Calculated properties

Cu2ZnI4 in I-42m, +1% uniaxial strain along [100] / r2SCAN+D3(BJ)-ATM / atomic volume 30.6 Å³ per atom
PbSn₃Cs₄Sb₄ in P3m1, -0.8% biaxial strain in the (10-10) plane / SevenNet-0 (machine-learned potential) / total energy per atom referenced to zero strain 0.345 meV/atom / half-trace of the in-plane stress tensor (compression negative) -0.165 GPa
BiGeSbSe4 in R3m / r²SCAN / hole eff. mass (directional harmonic avg.) 0.327 m₀
Zn₇HgS₄Se₄ in P3m1 / Stillinger-Weber (force field) / lowest zone-centre optic mode frequency (negative when imaginary) 27.65 cm^-1
Ga₂AlInSc₂N₆ in Pm / optB88-vdW (remark: doubtful: it includes the strain energy of another functional's geometry) / mixing energy relative to Sc₂InGa₃N₆ and Sc₂InAl₃N₆ in the Pm structure 8.81 meV/atom
Ru₃Ti₂ in I4/mmm / PBEsol / lowest zone-centre optic mode frequency (negative when imaginary) 82.75 cm^-1
gray tin (tin) / PBEsol / density of electronic states g(E) within roughly 0.2 eV on either side of the Fermi level 0.068 states/eV per atom
hafnium germanate in Cmmm, +2% biaxial strain in the (001) plane / MACE-MPA-0 (machine-learned potential) / lowest zone-centre optic mode frequency (negative when imaginary) 138.3 cm^-1
CdBaOPo in P6₃mc, +2.25% biaxial strain in the (10-10) plane / r²SCAN / total energy per atom referenced to zero strain 5.266 meV/atom / half-trace of the in-plane stress tensor (compression negative) 1.220 GPa
cinnabar (mercury sulfide) / PET-OMAD-S (machine-learned potential) / C44 18.37 GPa / Voigt-Reuss-Hill Poisson ratio ν_VRH 0.253 / longitudinal wave speed cL in a polycrystal 2.263 km/s / polycrystalline shear wave velocity 1.302 km/s / Debye temperature from elastic constants 150.8 K; vs experiment: C44 = 21.4 GPa (cinnabar, single crystal), longitudinal speed of sound = 2.4 km/s (cinnabar), transverse speed of sound = 1.27 km/s (cinnabar); HgS (phase not stated): Debye temperature = 152 K (calorimetric, extrapolated to 0 K)
lithium orthoantimonate in P4̄3n / HSE06 / me* 0.52 m₀
α-tin monosulfide in Pnma / r2SCAN+rVV10 / atomic volume 24.5 Å³ per atom; vs experiment: volume = 24.19 Å³/atom (diffraction)
Pd₃WTi₂Ge₃ in Amm2 / r2SCAN+SOC / E_form -0.43 eV per atom
tin ditelluride in I4/mmm / MACE-MPA-0 (machine-learned potential) (remark: doubtful: it includes the strain energy of another functional's geometry) / E_form -0.15 eV per atom
Ga₄MgAgLa in P4/mmm / LDA (VWN) / density of electronic states g(E) within roughly 0.2 eV on either side of the Fermi level 0.463 states/eV per atom
La₃C₂ in P3̄m1 / r2SCAN+SOC / density of electronic states g(E) within roughly 0.2 eV on either side of the Fermi level 0.387 states/eV per atom